Simulation summary

According to PBE+D3(BJ), an atomically thin sheet of Hf3S4Se2 (Cm) (1-layer) has a hole eff. mass (directional harmonic avg.) of 0.216 m0.
At the PBE level, B2 RuAl (1 1 0) (Pm-3m) (film thickness 10.5 Å) shows a density of electronic states g(E) within roughly 0.2 eV on either side of the Fermi level of 0.970 states/eV per atom.
According to HSE03, cristobalite-type GeO2 (0 0 1) (P4_12_12) (film thickness 5.5 Å) has a calculated bandgap energy of 3.51 eV. In experiments on bulk GeO2 (rutile, P42/mnm), the band gap is 4.68 eV.
At the LDA level, bcc Nb shows an average volume per atom of 17.0 Å3/atom. In the lab, it shows a volume of 17.98 Å³/atom (diffraction).